DFT results

MACE-MPA-0 (machine-learned potential) gives InGaSe2 (C2/c) a min. optical phonon freq. at Γ (imag. as negative) of 33.08 cm^-1.
HSE06 predicts that monoclinic Ge₆Si₃Sn (Cm, #8) (at 2 GPa) has a min. optical phonon freq. at Γ (imag. as negative) of 70.57 cm^-1.
SevenNet-l3i5 (machine-learned potential) gives rhombohedral Cu₂MgSr (R3m, #160) a heat of formation of -0.1 eV per atom.
HSE06 gives orthorhombic Rh₅Ta₃ (Amm2, #38) a heat of formation of -0.7 eV per atom.
BEEF-vdW gives tetragonal BaGa₂Sn₂Sr (P4mm, #99) a mean atomic volume of 32 A^3/atom.
BEEF-vdW predicts that tetragonal CuIn₂Ti₂Zr (I4/mmm, #139) has a mean density of states in a window of roughly ±0.4 eV centred on E_F of 1.019 states/eV per atom.
PBEsol predicts that TiNi2B2 (I4/mmm) has a heat of formation of -0.6 eV per atom.
r2SCAN predicts that monoclinic Br₃InSn (C2/m, #12) has a CBM effective mass of 0.40 m_0.
When unstrained LiO (P63/mmc) is measured, the optical gap is 3.0 eV (powder, 295 K, UV/Vis diffuse reflectance). HSE06 gives Föppl-structure lithium peroxide (+1.6% biaxial strain in the (10-10) plane) a calculated E_gap of 4.1 eV.
LDA predicts that trigonal C₆NbTa₂Ti₃ (P3̄m1, #164) has a mean density of states in a window of roughly ±0.4 eV centred on E_F of 0.306 states/eV per atom.
HSE06 gives tetragonal Al₃MoRu₄ (P4/mmm, #123) a mean atomic volume of 13 A^3/atom.
HSE06 predicts that orthorhombic Al₃O₁₀ScSi₂ (Pnn2, #34) has a calculated direct band gap of 6.784 eV.
In experiments on unstrained TaP (I41md), the highest zone-centre phonon is 411 cm⁻¹ (single crystal, Raman at room temperature). SG4 gives tetragonal TaP (tantalum phosphide) (I4₁md, #109) (-0.8% uniaxial strain along [110]) (remark: without LO-TO splitting) an ω_max(Γ) of 412 cm^-1.
PBEsol predicts that monoclinic AgF₂Na (P2₁/m, #11) has a mean atomic volume of 13 A^3/atom.
HSEsol predicts that hexagonal Cu₂GeLa₂Sn (P6̄m2, #187) has a calculated E_gap of 0.0 eV.
HSE06+BSE gives rhombohedral GeLu₂MgO₆ (R3, #146) (+2.4% biaxial strain in the (0001) plane, other dimensions held) a n_BSE(589 nm) of 2.063.
N12 predicts that trigonal As₃In₆NP₂ (P3m1, #156) (+1% biaxial strain in the (0001) plane) has a strain energy E_s of 1.824 meV atom⁻¹ and a mean in-plane stress σ_∥ (positive = tensile) of 1.249 GPa.
LDA predicts that trigonal GaN₂Sc (P3̄m1, #164) (remark: doubtful: it includes the strain energy of another functional's geometry) has a heat of formation of -1.3 eV per atom.
HSEsol predicts that orthorhombic N₂TaV (Cmc2₁, #36) has a calculated E_gap of 0.0 eV.
MACE-MPA-0 (machine-learned potential) gives rhombohedral B₂O₆SiSr (R3̄, #148) an elastic stiffness coefficient c44 of 43.83 GPa, a Poisson's ratio ν_H in the Hill approximation of 0.281, a speed of sound (longitudinal, polycrystalline) of 7.744 km s⁻¹, a polycrystalline transverse sound velocity of 4.270 km s⁻¹ and an elastic Debye temperature θ_D of 649.0 K.
PBEsol gives tetragonal CoSn₂ (cobalt distannide) (I4/mcm, #140) (+3% uniaxial strain along [110]) (remark: without LO-TO splitting) an ω_max(Γ) of 227 cm^-1.
r2SCAN predicts that tetragonal Pb₃SeSnTe₃ (P4/mmm, #123) (+1% biaxial strain in the (001) plane) (remark: without LO-TO splitting) has an ω_max(Γ) of 120 cm^-1.
r2SCAN+SOC gives Nb2Os (P-3m1) a mean density of states in a window of roughly ±0.2 eV centred on E_F of 0.392 states/eV per atom.
HSE06 predicts that tetragonal BiCs₂Mg₂Sb (P4mm, #99) has a heat of formation of -0.6 eV per atom.
Measurements on CoNi3 (alloy, Fm-3m) find an ordered moment of 1.9 μB (for Co, neutron diffuse scattering). AM05 predicts that tetragonal CoNi₃ (I4/mmm, #139) has a mean density of states in a window of roughly ±0.2 eV centred on E_F of 1.283 states/eV per atom, a mean carrier speed at the Fermi energy of 2.535 10⁵ m/s, a spin polarisation of the electronic states near the Fermi level of -75.10 % and a largest on-site spin moment of 1.685 μ_B.
LDA predicts that tetragonal Nb₂PtTi (P4₂/mmc, #131) has a mean atomic volume of 16 A^3/atom.
PET-MAD-S 1.6 (machine-learned potential) gives tetragonal Au₄BaPd₂ (I4/mmm, #139) (remark: without LO-TO splitting) an ω_max(Γ) of 184 cm^-1.
Stillinger-Weber (force field) predicts that tetragonal CdHgSe₄Zn₂ (P4̄2m, #111) has a B_0 of 59 GPa.
SOGGA predicts that monoclinic As₄Ba₃Mg₂ (C2/m, #12) has a B_0 of 44 GPa.
PET-OMat-S (machine-learned potential) predicts that trigonal AlAsIn₂P₂ (P3m1, #156) has a mean atomic volume of 25 A^3/atom.
r2SCAN predicts that tetragonal CuHfPSi (P4/nmm, #129) has a phonon-limited basal-plane resistivity at 300 K of 11.09 micro-ohm cm, a phonon-limited electrical resistivity ρ_c at 300 K of 38.73 micro-ohm cm, an electron-phonon coupling parameter of 0.167 and an electron mean free path λ (300 K) of 21.39 nm.
r2SCAN gives monoclinic Cu₂NiPt (C2/m, #12) a total magnetic moment per atom of 0.1 μB/atom.